Compound & Symmetry & System & Theory & Result & observed \\
\hline
MgZn2O3 & Cmc21 & +2% biaxial strain in the (010) plane & GGA-PBE & average volume per atom 12.6 A^3/atom & - \\
HfIr$_{2}$O$_{8}$W & Pmmm, #47 & - & GGA-PBE & E$_{form}$ -1.70 eV atom⁻¹ & - \\
yttria & No. 11 & - & SevenNet-0 (machine-learned potential) & total energy with respect to the Ia-3 structure 88.82 meV atom⁻¹ & - \\
SnPtS$_4$ (tin platinum sulfide) & - & freestanding sheet & GGA-PBE & directionally averaged hole effective mass (harmonic mean) 0.492 mₑ; average in-plane Young's modulus of the sheet 76.94 N/m & - \\
In$_2$GaAlN$_4$ (indium gallium aluminum nitride) & No. 6 & under uniaxial strain of +2% in the [001] direction & GGA-PBE & calculated bandgap 0.64 eV & - \\
IrLi3N & Pm-3m & - & GGA-PBEsol & average volume per atom 10.9 A^3/atom & - \\
Zn$_2$SSe & No. 8 & under +5.4% shear between [001] and [010] & GGA-PBE & calculated min. direct gap 1.618 eV & - \\
chalcopyrite copper indium diselenide & - & -1.5% biaxial strain parallel to (001) & GGA-PBEsol & strain-induced change in total energy 2.242 meV atom⁻¹; mean in-plane normal stress in the tension-positive convention -0.967 GPa & - \\
B2 AgMg & No. 221 & - & EAM (force field) & average volume per atom 19.7 A^3/atom & volume = 18.16 Å³/atom (diffraction) \\
TaNb$_2$WO$_8$ (tantalum niobium tungsten oxide) & No. 2 & under uniaxial strain of -1% in the [010] direction & r²SCAN & lattice parameter along the a axis 4.966 Å; lattice parameter b 5.598 Å; unit-cell edge length c 5.701 Å; ρ 8.154 g cm⁻³; avg. NN distance r$_{NN}$ 1.994 Å; smallest first-neighbour distance of oxygen 1.961 Å & - \\
Fe-Co-Pd-Ni compound Fe$_6$CoPdNi$_2$ & No. 99 & - & GGA-PBEsol & average volume per atom 11.4 A^3/atom & - \\
VAlN$_2$H & No. 187 & - & GGA-PBEsol & net spin moment 0.14 μB per atom & - \\